Calculated properties

At the r2SCAN+rVV10 shifted to the HSE06 gap level, monoclinic Ba3S7Sb2 (C2/c, no. 15) shows a long-wavelength refractive index of 2.37, a high-frequency dielectric constant of 5.61, a RI at 589 nm of 2.52, a long-wavelength birefringence of 0.064, a Δn(589 nm) of 0.081 and an Abbe value of 9.9.

At the r²SCAN level, SrYNi2In4 (Amm2) shows a bare Drude plasma energy of 3.71 eV, a minimum Drude plasma frequency over polarization directions of 3.45 eV, an energy of the lowest plasmon mode of 12.14 eV, a plasmonic FOM (−Re ε/Im ε) at 633 nm of 0.09, an αs (opaque sample) of 43 % and a luminous transmittance T_lum for a 10 nm thin film of 26 %.

According to r2SCAN+U, MnB2O4 (C2/c) has a formation energy per atom of -2.5 eV/atom.

According to r²SCAN, NaZn13-type BaCu13 (remark: metallic, and in good metals electrons carry most of the heat) has an electronic part of the thermal conductivity at room temperature derived from the electrical resistivity via the W–F law of 100 W m-1 K-1, a ratio of bulk modulus to shear modulus of 2.68, a longitudinal sound velocity vL of 4.51 km s⁻¹, a transverse elastic wave velocity vt of 2.25 km s⁻¹, an average speed of sound of 2.53 km s⁻¹, a Debye temperature θD of 312 K and a minimum lattice thermal conductivity κ_min of 0.87 W m-1 K-1. In experiments on BaCu13 (Fm-3c), the Debye temperature is 307 K (cubic NaZn13 type, calorimetric, low-temperature specific heat).

According to r²SCAN, monoclinic Ca2MnRh2 (C2/c, no. 15) has a number of 3d electrons per manganese atom in filled states of 5.5, a barycentre of the filled part of the Mn 3d band referenced to the Fermi energy of -2.93 eV, a number of 4d electrons per rhodium atom in filled states of 8.8 and a barycentre of the filled part of the Rh 4d band referenced to the Fermi energy of -1.99 eV.

According to r2SCAN+rVV10, triclinic C10H18Cl3N2O5Tb (P-1, no. 2) has a me* of 4.80 m₀.

At the r²SCAN level, orthorhombic NbO8Te2Y (Cmce, no. 64) shows an electron effective mass along a of 1.7 m₀ and an electron effective mass me* along the b direction of 15 m₀.

According to r2SCAN+rVV10, orthorhombic AsRhSr2 (Amm2, no. 38) has a ħω_p of 1.95 eV, a root-mean-square Fermi velocity of 3.42 ×10⁵ m/s, a resistivity–mean free path product (ρλ) of 50.2 ×10⁻¹⁶ Ω m², a lowest free-carrier plasma energy of 1.00 eV, a largest intraband plasma frequency of 3.04 eV and a ρλ along the most favorable axis of 23.4 ×10⁻¹⁶ Ω m².

At the r²SCAN level, monoclinic Bi2CaO8Ru (P2/m, no. 10) shows a largest magnetic moment from the spin density integrated over an atomic sphere of 1.34 μB.

According to r²SCAN, Ca3Mg2Ni7 (R-3m) has a Re εr at 633 nm wavelength of -6.8 and an imaginary part of the dielectric function at 633 nm of 16.

According to r²SCAN, Ti4Mn3Ir (Pmmm) has a d ln M/d ln V of 6.97 and a bulk modulus B of 145 GPa.

According to r²SCAN, orthorhombic Cu3S4Ta (Pmn21, no. 31) has a b-axis hole mass mh,b of 0.68 m₀, a mh* (∥ a) of 1.2 m₀ and a hole effective mass along [001] of 1.2 m₀.

At the r²SCAN level, BaAg2MgV2O8 (P-3) shows a ratio of bulk modulus to shear modulus of 2.53, a longitudinal sound velocity vL of 5.15 km s⁻¹, a transverse elastic wave velocity vt of 2.62 km s⁻¹, an average speed of sound of 2.94 km s⁻¹, a Debye temperature θD of 367 K and a minimum lattice thermal conductivity κ_min of 1.0 W m-1 K-1.

At the r2SCAN+rVV10 level, orthorhombic BaNpS3 (Pnma, no. 62) shows a mh* (∥ a) of 1.7 m₀, a b-axis hole mass mh,b of 2.8 m₀ and a hole effective mass along [001] of 3.4 m₀.

According to r²SCAN, tetragonal PdSc4Zr (P4/mmm, no. 123) has a Pd NQCC (absolute value) of 63.1 MHz and a Pd NQR frequency ν_NQR (highest line) of 18.9 MHz.

According to HSE, Ca10Si3O12(SO4)3F2 (P-6) has a calculated electronic band gap of 6.4 eV.